| Compound | Symmetry | System | Theory | Remark | Mean atomic volume [Å3/atom] | lab value |
|---|---|---|---|---|---|---|
| CaPdSn<sub>2</sub> | Pnma | - | GGA-PBEsol | - | 22.8 | - |
| WRu<sub>2</sub>Pt | Amm2 | -3% biaxial strain parallel to (001) | PET-OMat-S (machine-learned potential) | - | 14.3 | - |
| Li<sub>2</sub>HgSiS<sub>3</sub>Se | P1 | - | HSE | - | 21.7 | - |
| Ag2IrI6 | R-3 | - | rVV10 | - | 32.5 | - |
| B3 magnesium selenide | - | - | GGA-PBEsol | - | 26.1 | - |
| YF<sub>3</sub> (yttrium(III) fluoride) | P6<sub>3</sub>/mmc | - | BEEF-vdW | - | 12.1 | YF3 (Pnma): volume = 11.95 Å³/atom (diffraction) |
| Ta<sub>7</sub>Ni | Im-3m | - | r²SCAN | - | 17.1 | - |
| BaHfPb<sub>2</sub>O<sub>6</sub> | P4mm | - | r²SCAN | - | 15.0 | - |
| Sc<sub>2</sub>Rh<sub>4</sub>GaAl | P4/mmm | - | GGA-PBEsol | - | 14.5 | - |
| Pd<sub>3</sub>Ag | Cmmm | - | CHGNet 0.3.0 (machine-learned potential) | - | 16.0 | - |
| Hf2Pt2S3Se5 | P3m1 | - | rev-vdW-DF2 | - | 22.3 | - |
| RuIn<sub>3</sub> | P4<sub>2</sub>/mnm | +2% biaxial strain parallel to (110) | GGA-PBEsol | - | 22.6 | - |
| Sc<sub>4</sub>NO<sub>3</sub> | Pm-3m | - | HSE | - | 10.9 | - |
| GaAlPSb | Pmc2<sub>1</sub> | - | SG4 | - | 24.1 | - |
| CdPb<sub>4</sub>S<sub>5</sub> | I4/mmm | - | HSE | - | 25.7 | - |
| CaSn2Bi2 | R-3m | -1% biaxial strain in the (10-10) plane | HSE | - | 32.1 | - |
| Ba<sub>4</sub>PbSeI<sub>2</sub> | P2/m | -1.5% biaxial strain parallel to (001) | GGA-PBEsol | - | 40.8 | - |
| CVMo | P3m1 | - | PET-OMat-S (machine-learned potential) | - | 11.8 | - |
| Ge<sub>2</sub>Bi<sub>2</sub>Se<sub>5</sub> | Cm | - | HSE | - | 28.0 | - |
| Ta3Ru | P4/mmm | -0.75% biaxial strain in the (001) plane | GGA-PBEsol | - | 16.4 | - |
| InAlO<sub>3</sub> | R3c | -1.5% biaxial strain parallel to (0001) | SCAN | - | 9.9 | - |
| HfTi<sub>3</sub>N<sub>2</sub> | P4mm | - | r²SCAN+SOC | - | 13.0 | - |
| MgSn<sub>4</sub>Se<sub>5</sub> | I4/m | - | SOGGA | - | 25.1 | - |
| W<sub>2</sub>Mo | Cmcm | +0.8% biaxial strain parallel to (001) | CHGNet 0.3.0 (machine-learned potential) | - | 16.2 | - |
| Bi<sub>2</sub>S<sub>3</sub> (bismuth sulphide) | Pccn | - | SevenNet-0 (machine-learned potential) | - | 28.5 | Bi2S3 (Pnma): volume = 24.91 Å³/atom (diffraction) |
| C29H23OP | Cc | at 0.5 GPa | r²SCAN+D3(BJ) | - | 9.5 | C29H23OP (Cc) at ambient pressure: volume = 10.57 Å³/atom (273 K, diffraction) |
| CrPt<sub>4</sub>Zn | P4/mmm | - | PET-OMat-S (machine-learned potential) | not the ground state | 14.6 | - |
| CoGeO<sub>3</sub> (cobalt metagermanate) | R32 | FM spin arrangement | GGA-PBEsol | - | 9.6 | CoGeO3 (C2/c): volume = 11.11 Å³/atom (diffraction) |
| Pd3Ni2AgIn2 | R3m | - | BEEF-vdW | - | 16.2 | - |
| U<sub>2</sub>NiCdSn<sub>2</sub> | P-6m2 | - | SOGGA11 | doubtful | 21.6 | - |
| TlGaSeTe | R3m | - | HSE06+D3(BJ) | - | 28.8 | - |
| NiAg<sub>5</sub> | Cmmm | - | SevenNet-l3i5 (machine-learned potential) | - | 17.0 | - |